Compound & Space group & System & Functional & Remark & Result & experiment \\
\hline
gamma-WO$_{3}$ & - & Lu-for-W substitution (site 2 of 2), 1-in-8 replacement & HSE06 & doubtful & calculated widest DOS gap near the Fermi level E$_{F}$ 1.722 eV & WO3 (P21/c): band gap 2.8 eV (n-type) \\
rhombohedral Ba$_{2}$Pt$_{6}$GeAs & R-3m, #166 & (11-20) slab, film 10.0 angstroms in thickness & HISS & doubtful: it includes the strain energy of another functional's geometry & γ$_{surf}$ 0.90 J/m^2 & - \\
Ga5Al3Sb8 & Cm & Si substituting for Ga (site 2 of 3), 10% Si & r2SCAN & - & cell parameter a 15.03 Å; b lattice parameter 8.759 Å; lattice parameter c 7.516 Å; average bond length at the dopant site (4 nearest neighbors) 2.646 Å; per-atom volume change ΔV/V$_{0}$ 0.435 % & - \\
trigonal Mg$_{3}$RhAg$_{2}$ & P-3m1, #164 & (10-10) slab, film 3.9 angstroms in thickness & HSE06 & - & density of states within about 0.2 eV of the Fermi energy 0.273 states/eV per atom & - \\
cubic WCrMn$_{4}$ & F-43m, #216 & - & LDA & - & density of states within about 0.4 eV of the Fermi energy 1.369 states/eV per atom & - \\
monoclinic RhPd$_{3}$Ge$_{4}$ & Pm, #6 & neutral Rh-on-Ge antisite defect (site 1 of 4), 32-atom supercell, elemental reference states & r2SCAN+SOC & doubtful: it includes the strain energy of another functional's geometry & energy of formation 2.24 eV & - \\
Pd5Zn6 & C2/m & Pt substituting for Pd (site 3 of 3), 1 in 15 & HSE06 & - & substitutional energy -0.06 eV & - \\
BaN6 & P21/m & (010) surface, 10.8 Å film & LAK & doubtful: it includes the strain energy of another functional's geometry & γ$_{surf}$ 0.40 J/m^2 & - \\
tetragonal VPt & P4/mmm, #123 & (110) slab, film 13.2 angstroms in thickness & LDA (VWN) & - & density of states within about 0.2 eV of the Fermi energy 1.016 states/eV per atom & - \\
HfZrCuSi$_{4}$ & - & (001) slab, ~7 Å thick, indexed on the ordered crystal's axes, outermost Cu replaced by Ag & PBEsol & - & calculated electronic band gap 0.00 eV & - \\
WRuPdSi3 & Pmm2 & - & PBEsol & - & density of states within about 0.4 eV of the Fermi energy 0.248 states/eV per atom & - \\
Sc2Te3 & P21/m & - & r2SCAN & - & conduction-band effective mass 0.64 m_0 & - \\
orthorhombic Sr$_{2}$Ag$_{3}$Zn & Fmmm, #69 & Ba-for-Sr substitution (next to 8 Ag and 4 Zn), 1-in-12 replacement & r2SCAN & - & cell parameter a 8.420 Å; b lattice parameter 9.342 Å; lattice parameter c 16.23 Å; average bond length at the dopant site (12 nearest neighbors) 3.461 Å; per-atom volume change ΔV/V$_{0}$ 0.930 % & - \\
cubic K$_{2}$LiGaF$_{6}$ & Fm-3m, #225 & - & r2SCAN & - & cell parameter a 7.925 Å & a = 7.97 Å (powder X-ray diffraction) \\
hexagonal BaPd$_{2}$Ge & P6$_{3}$/mmc, #194 & neutral Pd vacancy defect, 32-atom supercell, elemental reference states & PET-OMat-S (machine-learned potential) & - & energy of formation 0.93 eV & - \\
monoclinic VNi$_{5}$ & C2/m, #12 & (110) slab, film 12.5 angstroms in thickness & HISS & - & calculated electronic band gap 0.00 eV & - \\
Au2SnBi & P-6m2 & (11-20) surface, 6.7 Å film & BLYP & - & density of states within about 0.2 eV of the Fermi energy 0.477 states/eV per atom & - \\
TaSn2S4Se2 & P1 & - & LDA & - & density of states within about 0.4 eV of the Fermi energy 0.248 states/eV per atom & - \\
IrRh2 & I41/amd & (001) surface, 17.1 Å film & optB88-vdW & - & density of states within about 0.2 eV of the Fermi energy 1.360 states/eV per atom & - \\
DyS & - & (110) slab, ca. 8 Å thick, outermost dysprosium exchanged for yttrium & PBEsol & - & magnetization M 1.04 Bohr magnetons per atom & - \\
orthorhombic LuCuO$_{3}$ & Pnma, #62 & - & MACE-MPA-0 (machine-learned potential) & - & wavenumber of the lowest-lying optical phonon at the Brillouin zone centre (negative if imaginary) 62.20 cm-1 & - \\
monoclinic Ba$_{2}$AlSnAs & P2$_{1}$/m, #11 & - & r2SCAN & - & calculated electronic band gap 0.23 eV & - \\
NaAgIn2Te4 & I-42m & - & PET-OMat-S+D3(BJ) (machine-learned potential) & - & modulus of rigidity (Hill average) 7.59 GPa; Hill Young's modulus E$_{H}$ 21.12 GPa; single-crystal elastic constant C11 37.88 GPa; single-crystal elastic constant C12 29.96 GPa; single-crystal elastic constant C13 28.13 GPa; single-crystal elastic constant C33 44.27 GPa & - \\
tetragonal TaPd$_{2}$Cu & I4/mmm, #139 & (100) slab, film 5.8 angstroms in thickness & PBEsol & - & density of states within about 0.2 eV of the Fermi energy 1.172 states/eV per atom & - \\
orthorhombic RuCuO$_{4}$ & Pnc2, #30 & - & r2SCAN & - & cell parameter a 4.869 Å; b lattice parameter 4.396 Å; lattice parameter c 5.641 Å & - \\
orthorhombic Ag$_{2}$GeS$_{3}$ & Cmc2$_{1}$, #36 & - & SCAN & - & absorption edge at α = 10 μm⁻¹ 1.938 eV; R(589 nm) 25.07 %; n at 589 nm 2.876; absorption index k at 589 nm 0.574; n at 193 nm 2.111; absorption index k at 193 nm 1.508 & - \\
orthorhombic NbVO$_{4}$ & Pmc2$_{1}$, #26 & - & SevenNet-l3i5 (machine-learned potential) & - & atomic volume 12.9 A^3/atom & - \\
hexagonal BaMgCu$_{2}$ & P6$_{3}$/mmc, #194 & (10-10) slab, film 7.8 angstroms in thickness & SOGGA & doubtful: it includes the strain energy of another functional's geometry & γ$_{surf}$ 0.99 J/m^2 & - \\
trigonal GaB$_{2}$P$_{2}$Sb & P3m1, #156 & (11-20) slab, film 3.6 angstroms in thickness & LDA & doubtful: it includes the strain energy of another functional's geometry & γ$_{surf}$ 0.78 J/m^2 & - \\
AuAlS2 & Ibam & Si substituting for Al, 1 in 8 & r2SCAN+D3(BJ) & - & calculated widest DOS gap near the Fermi level E$_{F}$ 1.159 eV; calculated E$_{gap}$ (HOMO-LUMO) 0.000 eV & - \\
tetragonal FeSb$_{2}$O$_{6}$ & P4$_{2}$/mnm, #136 & (100) slab, film 9.4 angstroms in thickness & HSE06 & - & magnetization M 0.45 Bohr magnetons per atom & - \\
trigonal CoAg & P-3m1, #164 & - & AM05 & - & density of states within about 0.4 eV of the Fermi energy 0.850 states/eV per atom; spin polarisation near the Fermi level -59.53 %; largest atomic spin magnetic moment 1.662 Bohr magnetons & - \\